crystal  space group  system  method  remark  result  expt.
zincblende zinc monosulfide  F-43m, No. 216  uniaxially strained by -1.5% along [001]  DFT-LDA  -  conduction-band effective mass 0.17 m0  unstrained ZnS (cubic, F-43m): electron mass 0.34 m_e
In3As2Sb  I-4m2, No. 119  -  DFT (PBEsol)  -  volume per atom 30.3 Å^3/atom  -
antifluorite sodium monosulfide  -  external pressure of 4 GPa  DFT (PBE)  -  conduction-band effective mass 0.29 m0  -
A15 V3Si  Pm-3n  -  PBE+rVV10L  -  volume per atom 12.9 Å^3/atom  volume 13.24 Å³/atom (diffraction)
LiIrAl2  Fm-3m, No. 225  -  DFT (PBEsol)  -  D_calc 7.805 g/cm³; avg. NN distance rNN 2.596 Å; cell length a 5.995 Å; mean distance between the iridium site and the 8 closest atoms 2.596 Å  a = 6.006 Å (diffraction)
IrCuAl2  P4/mmm, No. 123  -  PET-OMAD-S (machine-learned potential)  -  formation energy per atom -0.57 eV/atom  -
KMgAs  P4/nmm, No. 129  -  DFT (PBEsol)  -  D_calc 2.899 g/cm³; avg. NN distance rNN 2.956 Å; cell length a 4.528 Å; c 7.728 Å; mean distance between the potassium site and the 13 closest atoms 3.622 Å  a = 4.546, c = 7.716 Å
hcp elemental cadmium  P63/mmc, No. 194  external pressure of 3 GPa  PET-OMat-S (machine-learned potential)  without LO-TO splitting  highest phonon wavenumber at q = 0 (without LO–TO splitting) 141 cm-1  -
MgLi2O2  P-3m1, No. 164  -  MACE-MPA-0+D3(BJ) (machine-learned potential)  without LO-TO splitting  highest phonon wavenumber at q = 0 (without LO–TO splitting) 586 cm-1  -
InSn  P4/mmm, No. 123  -  PBE+D3(BJ)  doubtful: the cell and its end members may not have kept one structure  ΔE_mix vs. I4/mmm In and I4/mmm Sn -0.011 meV atom⁻¹  -
MoPt2  Immm, No. 71  -  PET-OMat-S (machine-learned potential)  -  formation energy per atom -0.38 eV/atom  -
LiPbF3  Pm-3m, No. 221  -  DFT-LDA  -  formation energy per atom -2.73 eV/atom  -